DFT results

According to rev-vdW-DF2, AlB2-type HfB2 has an isotropic shear modulus of 243 GPa, an isotropic Young's modulus of 555 GPa, an isotropic Poisson's ratio of 0.141, an elastic constant C11 of 601 GPa, an elastic constant C12 of 70.5 GPa and an elastic constant C13 of 133 GPa. Experiment gives it a shear modulus of 228 GPa, a Young's modulus of 500 GPa (AlB2 type) and a Poisson's ratio of 0.12 (AlB2 type).

At the LAK level, cubic ErPdBi (space group F-43m, no. 216) shows an isotropic shear modulus of 36.3 GPa, an isotropic Young's modulus of 93.8 GPa, an isotropic Poisson's ratio of 0.293, an elastic constant C11 of 117 GPa, an elastic constant C12 of 55.1 GPa and an elastic constant C13 of 55.1 GPa. In experiments on it, the Young's modulus is 110 GPa (half-Heusler, polycrystal, PEM).

At the optB88-vdW level, β1-Ni3Si shows an isotropic shear modulus of 96.9 GPa, an isotropic Young's modulus of 252 GPa, an isotropic Poisson's ratio of 0.300, an elastic constant C11 of 304 GPa, an elastic constant C12 of 163 GPa and an elastic constant C13 of 163 GPa. In the lab, it shows a Young's modulus of 139.3 GPa.

At the PBE level, orthorhombic Mg10Si3O14(OH)4 (space group Pnn2, no. 34) shows an isotropic shear modulus of 86.2 GPa, an isotropic Young's modulus of 213 GPa, an isotropic Poisson's ratio of 0.238, an elastic constant C11 of 250 GPa, an elastic constant C12 of 60.9 GPa and an elastic constant C13 of 87.6 GPa. Experiment gives Mg10Si3O14(OH)4 (superhydrous B, Pnnm) a shear modulus of 96.99 GPa (Hill average of single-crystal elastic constants) and a Poisson's ratio of 0.24 (Hill average of single-crystal elastic constants).

At the vdW-DF-cx level, monoclinic Ca4GdO(BO3)3 (space group Cm, no. 8) shows an isotropic shear modulus of 40.6 GPa, an isotropic Young's modulus of 108 GPa, an isotropic Poisson's ratio of 0.327, an elastic constant C11 of 167 GPa, an elastic constant C12 of 66.6 GPa and an elastic constant C13 of 83.2 GPa.

According to MS2, AlO(OH) (space group Pmn21) has an isotropic shear modulus of 136 GPa, an isotropic Young's modulus of 322 GPa, an isotropic Poisson's ratio of 0.181, an elastic constant C11 of 428 GPa, an elastic constant C12 of 75.6 GPa and an elastic constant C13 of 109 GPa. In experiments on it, the shear modulus is 145.2 GPa (single crystal, Brillouin scattering).

According to vdW-DF3-opt2, monoclinic NdPO4 has an isotropic shear modulus of 61.4 GPa, an isotropic Young's modulus of 158 GPa, an isotropic Poisson's ratio of 0.288, an elastic constant C11 of 268 GPa, an elastic constant C12 of 69.3 GPa and an elastic constant C13 of 72.2 GPa. Experiment gives NdPO4 (P21/c) a shear modulus of 61 GPa (polycrystal) and a Young's modulus of 157 GPa (monazite).

At the revPBE+D3 level, β-HfB2O5 shows an isotropic shear modulus of 138 GPa, an isotropic Young's modulus of 343 GPa, an isotropic Poisson's ratio of 0.243, an elastic constant C11 of 390 GPa, an elastic constant C12 of 133 GPa and an elastic constant C13 of 101 GPa.

According to PBE+D3, hexagonal Ti2AlN (space group P6_3/mmc, no. 194) has an isotropic shear modulus of 129 GPa, an isotropic Young's modulus of 309 GPa, an isotropic Poisson's ratio of 0.195, an elastic constant C11 of 335 GPa, an elastic constant C12 of 74.1 GPa and an elastic constant C13 of 97.6 GPa. As measured, it has a shear modulus of 112 GPa (ultrasonic pulse echo), a Young's modulus of 286 GPa (MAX phase, hexagonal) and a Poisson's ratio of 0.18 (MAX phase, hexagonal).

According to r2SCAN+rVV10, L12 ZrRh3 (space group Pm-3m, no. 221) has an isotropic shear modulus of 125 GPa, an isotropic Young's modulus of 320 GPa, an isotropic Poisson's ratio of 0.276, an elastic constant C11 of 356 GPa, an elastic constant C12 of 179 GPa and an elastic constant C13 of 179 GPa.

At the PBE level, scheelite-type BaWO4 shows an isotropic shear modulus of 23.5 GPa, an isotropic Young's modulus of 61.8 GPa, an isotropic Poisson's ratio of 0.313, an elastic constant C11 of 87.9 GPa, an elastic constant C12 of 46.6 GPa and an elastic constant C13 of 38.5 GPa.

According to SCAN, orthorhombic Si2ON2 (space group Cmc2_1, no. 36) has an isotropic shear modulus of 103 GPa, an isotropic Young's modulus of 247 GPa, an isotropic Poisson's ratio of 0.201, an elastic constant C11 of 325 GPa, an elastic constant C12 of 78.5 GPa and an elastic constant C13 of 52.2 GPa. Measurements on it find a shear modulus of 100 GPa (ceramic, extrapolated to zero porosity, MgO additive, ultrasonic phase comparison), a Young's modulus of 220 GPa (ceramic, hot-pressed) and a Poisson's ratio of 0.2 (ceramic, hot pressed with 5 wt% MgO, 99% dense).